According to r2SCAN+rVV10, CuPd$_{14}$Pt (Amm2, #38) has a density of states within about 0.4 eV of the Fermi level of 1.562 states/eV per atom.
According to DFT-r2SCAN, AsCaFRu (P4/nmm, #129) has a lattice constant a of 4.053 Å, a lattice constant c of 8.109 Å, a density of 5.862 g/cm³, a mean distance to the nearest neighbour of 2.396 Å and a shortest distance between two atoms of 2.370 Å.
According to DFT-r2SCAN, a Cl$_{\mathrm{S}}$ center (site 1 of 2) in Ag$_{2}$CdS$_{3}$SeSn (Cm, #8) (8.33% Cl doping) has a lattice constant a of 8.313 Å, a lattice constant b of 8.114 Å, a lattice constant c of 7.406 Å, a mean distance from the doped site to its 4 nearest neighbours of 2.776 Å and a change in volume per atom of 1.203 %.
At the PET-OMAD-S (machine-learned potential) level, B$_{2}$C$_{2}$Y (I4/mcm, #140) shows a formation energy of -0.49 eV/atom.
At the DFT-HSE06 level, Ge$_{2}$Li$_{2}$LuPt$_{2}$Y (P$\bar{4}$m2, #115) shows a volume of 16.8 Å³/atom.
According to DFT (LDA), an Au$_{\mathrm{Cu}}$ center (site 4 of 4) in CoCu (R3m, #160) (25% Au doping) has a density of states within about 0.4 eV of the Fermi level of 0.970 states/eV per atom, a spin polarisation near the Fermi level of -59.38 %, a net spin moment of the cell of 6.036 μB and a largest spin moment on one atom of 1.586 μB.
According to DFT-r2SCAN, Cs2TiBr5I(100) (I4mm, No. 107) (slab thickness = 7.7 Å) has an electron affinity of 4.72 eV.
According to DFT (LDA), a film with its surfaces parallel to the (110) planes of AuBa$_{2}$P (film thickness ~8 Å, plane indexed on the ordered lattice) has an electron affinity of 3.04 eV.
According to DFT-HSE06, CP$_{2}$Sc$_{4}$ (Pbam, #55) (remark: doubtful: it includes the strain energy of another functional's geometry) has a formation energy of -1.23 eV/atom.
According to DFT-HSE06, a Ga$_{\mathrm{i}}^{×}$ center in GaLa$_{5}$Pd$_{2}$ (Fmmm, #69) (32 atoms per supercell, pure elements as reference) (remark: doubtful: it includes the strain energy of another functional's geometry) has a formation energy of -0.25 eV.
At the BEEF-vdW level, Al$_{2}$Cu$_{5}$ (R$\bar{3}$m, #166) shows a calculated band gap of 0.00 eV.
At the DFT-PBEsol level, Au$_{5}$CoInSn (Pm, #6) shows a lattice constant a of 5.044 Å, a lattice constant b of 4.600 Å, a lattice constant c of 5.970 Å, a density of 15.32 g/cm³, a mean distance to the nearest neighbour of 2.797 Å and a mean distance from In to its 12 nearest neighbours of 2.905 Å.
According to DFT-PBEsol, AuIn$_{2}$SbSn$_{2}$ (R$\bar{3}$m, #166) has a density of states within about 0.2 eV of the Fermi level of 0.398 states/eV per atom.
At the DFT-HSE06 level, the (100) surface of Cu2ZnO3 (Pmmn) (5.9 Å film) shows a density of states within about 0.2 eV of the Fermi level of 0.389 states/eV per atom.
At the EAM (force field) level, ordered Zr$_{0.5}$Ti$_{0.5}$Ag$_{4}$ (C2/m, #12) shows a shear modulus (Hill average) of 25.43 GPa, a Young's modulus (Hill average) of 70.01 GPa, a highest zone-centre vibration of the computed cell of 251.3 cm⁻¹, an energy of mixing from ZrAg4 and TiAg4 in the Immm structure of -2.109 meV/atom, a Poisson's ratio (Hill average) of 0.376 and a longitudinal speed of sound in a polycrystal of 3.700 km/s.
According to r2SCAN+rVV10, a Mn$_{\mathrm{Ti}}$ center (site 2 of 2) in C$_{4}$GaTi$_{8}$ (C2/m, #12) (substituted fraction x = 1/16) has a substitution energy of 1.97 eV.
In experiments on undoped CuGaO2 (R-3m), the band gap is 2.55 eV (powder, optical absorption). According to DFT-r2SCAN, a Bi$_{\mathrm{Ga}}$ center in α-CuGaO$_{2}$ (14.3% Bi doping) has a calculated widest gap near the Fermi level of 1.721 eV and a calculated gap between filled and empty levels of 1.721 eV.
At the DFT-PBEsol level, In$_{2}$S$_{2}$Se (C2/c, #15) shows an elastic Debye temperature of 240.4 K.
At the HSE12s level, a v$_{\mathrm{V}}^{×}$ center in Al$_{2}$C$_{2}$Hf$_{3}$V (P3m1, #156) (32-atom host supercell) shows a density of states within about 0.4 eV of the Fermi level of 0.279 states/eV per atom.
According to DFT-PBEsol, L12 TaIr3 (Pm-3m) has a density of states within about 0.2 eV of the Fermi level of 0.368 states/eV per atom and a mean Fermi velocity of 6.056 10⁵ m/s.
At the DFT (LDA) level, a Ru$_{2}$Si$_{2}$Sm(100) slab (I4/mmm, #139) (d$_{slab}$ = 4.2 Å) shows a magnetic moment of 1.12 μB/atom.
According to DFT-PBEsol, a Rh$_{\mathrm{Pd}}^{×}$ center in PdRh$_{2}$Sc$_{4}$Zn (R$\bar{3}$m, #166) (32-atom host supercell) has a density of states within about 0.4 eV of the Fermi level of 0.583 states/eV per atom.
At the r2SCAN+SOC level, a Ta$_{\mathrm{Hf}}$ center (9-fold site) in CuGa$_{3}$Hf$_{3}$ (C2/m, #12) (substituted fraction x = 1/18) shows a density of states within about 0.4 eV of the Fermi level of 0.522 states/eV per atom.
At the DFT-r2SCAN level, Hf substituting for Cu in L12 AuCu3 (Pm-3m) (1 in 24) shows a density of states within about 0.4 eV of the Fermi level of 0.312 states/eV per atom.
At the HSEsol level, the (001) surface of CoPSe (P213) (13.8 Å film) shows an ionization potential of 5.70 eV.
According to MACE-MPA-0 (machine-learned potential), IrO$_{8}$Ru$_{3}$ (R$\bar{3}$, #148) has a formation energy of -1.01 eV/atom.
According to PET-OMAD-S (machine-learned potential), a neutral Ti-on-Nb antisite in Ti2NbAl3 (Cmmm) (36-atom cell, from the pure elements) has a formation energy of -0.19 eV.
At the DFT-PBEsol level, CaO$_{5}$PbTi (P$\bar{1}$, #2) shows a density of 6.074 g/cm³, a mean distance to the nearest neighbour of 2.004 Å, a lattice constant a of 5.251 Å, a lattice constant b of 6.195 Å, a lattice constant c of 7.389 Å and a mean distance from Ti to its 4 nearest neighbours of 1.945 Å.
At the DFT (LDA) level, a Ni$_{\mathrm{Cr}}$ center in CrH$_{5}$Rb$_{2}$ (P4/mmm, #123) (substituted fraction x = 1/4) (remark: not the ground state) shows a net spin moment of the cell of 10 μB and a largest spin moment on one atom of 3.446 μB.
According to DFT-HSE06, a Xe$_{\mathrm{i}}^{×}$ center in F$_{6}$LiRu (P312, #149) (24-atom host supercell) has a calculated gap between filled and empty levels of 1.783 eV, a net spin moment of the cell of 7 μB and a largest spin moment on one atom of 2.255 μB.
At the mBEEF level, S$_{4}$TaW (R3m, #160) shows a density of states within about 0.4 eV of the Fermi level of 0.338 states/eV per atom.
According to HSE06+D3(BJ), SbScSe$_{2}$Te (P1, #1) has a calculated widest gap near the Fermi level of 0.718 eV and a calculated gap between filled and empty levels of 0.718 eV.